TiGeSiO₆ [P2, no. 3], -1% [010] uniaxial strain | PBEsol | mean electron effective mass 2.83 m_e
1T-FeCl₂ [P3̄m1, no. 164] | PW91 | net magnetic moment 1.33 μB/atom; vs experiment: FeCl2 (R-3m): saturation moment per atom 1.467 μB (single crystal, in a saturating field, 4.2 K, saturation magnetisation above the metamagnetic transition)
Ge₂SiC [Pmm2, no. 25] | PBE | lowest optical phonon at the zone centre (negative if imaginary) 129.3 cm⁻¹
SnCuO₂ [P4/nmm, no. 129] | r2SCAN | calculated band gap 0.00 eV